Formula	Symmetry	System	Functional	Remark	Result	expt.
β-diniobium nitride	-	-1.2% biaxial strain in the (0001) plane	GGA-PBE	doubtful: the k-mesh, or the interpolation on it, may be too coarse	average DOS within approximately ±0.2 eV of the Fermi level 0.371 states/eV per atom	-
GeSc2Te4	R-3m, #166	-	rVV10	-	crystal density 5.301 g/cm³; average nearest-neighbor distance ⟨dNN⟩ 2.934 Å; unit-cell edge length a 4.209 Å; unit-cell edge length c 41.23 Å; mean Sc-site bond distance (CN = 6) 2.982 Å	-
ordered Ba0.5Sr0.5HfO3	P4/mmm, #123	+0.5% uniaxial strain along [001]	CHGNet 0.3.0+D3(BJ) (machine-learned potential)	-	average volume per atom 14 Å³ per atom	-
Ru3SiGe4	P3m1	-	r²SCAN	-	average DOS within approximately ±0.2 eV of the Fermi level 0.697 states/eV per atom	-
TiVSi4	P2/c	+1% uniaxial strain along [100]	LDA	-	average volume per atom 13 Å³ per atom	-
gallium phosphide	R-3m, #166	-	PBE+D3	-	polycrystalline longitudinal sound velocity 6.008 km s⁻¹; transverse sound velocity vt of the polycrystalline aggregate 3.550 km s⁻¹; Debye temperature ΘD from the average sound velocity 424.2 K	GaP (F-43m): longitudinal speed of sound = 6.32 km/s (298 K), transverse speed of sound = 3.75 km/s; GaP (zincblende, F-43m): Debye temperature = 445 K
MgBi2TiO6	R-3, #148	+1.5% biaxial strain in the (0001) plane	GGA-PBEsol	-	average volume per atom 12 Å³ per atom	-
theta-Al2O3	C2/m	-1% biaxial strain in the (001) plane	HSE06@PBE	-	computed band gap Eg 6.4 eV	unstrained Al2O3 (θ, C2/m): band gap = 7.4 eV
ordered W0.5Mo0.5S1.25Se0.75	-	nanosheet, +1.2% uniaxial strain in its plane, at right angles to a shortest lattice vector	r²SCAN	-	unit-cell edge length a 3.226 Å; b-axis length 11.33 Å; average nearest-neighbor distance ⟨dNN⟩ 2.439 Å; distance between the outermost atomic planes 3.296 Å; shortest bond length from Se to its first coordination sphere 2.523 Å; distance from selenium to the furthest atom in its first coordination sphere 2.545 Å	-
TaNb3CN3	Pmm2, #25	+1% uniaxial strain along [001], other dimensions held	PET-OMAD-S (machine-learned potential)	-	E_strain 1.678 meV per atom; axial stress under uniaxial loading (tensile positive) 4.896 GPa	-
Si3C5	-	nanosheet, +0.8% biaxial strain in its plane	GGA-PBE	-	average nearest-neighbor distance ⟨dNN⟩ 1.598 Å; distance between the outermost atomic planes 3.183 Å; shortest bond length from C to its first coordination sphere 1.374 Å; distance from carbon to the furthest atom in its first coordination sphere 1.744 Å	-
InLi7O4	Pmmm, #47	-	MACE-MPA-0 (machine-learned potential)	-	formation energy from the elements -1.5 eV per atom	-
ordered ZrS0.25Se1.5Te0.25	P3m1, #156	+1% biaxial strain in the (0001) plane	PBE+D3(BJ)	-	average volume per atom 25 Å³ per atom	-
Ge9Si5	R3m, #160	-	GGA-PBEsol	-	electron band mass 0.25 m_e	-
rock salt germanium monosulfide	-	-	LDA	-	average volume per atom 18 Å³ per atom	GeS (Pnma): volume = 20.54 Å³/atom (diffraction)
MgPd	Pm-3m, #221	on the lattice of MgAu	LDA (VWN)	-	free-carrier plasma energy averaged over all directions 7.408 eV; (ρλ)_avg over directions 8.548 10⁻¹⁶ Ω m²	-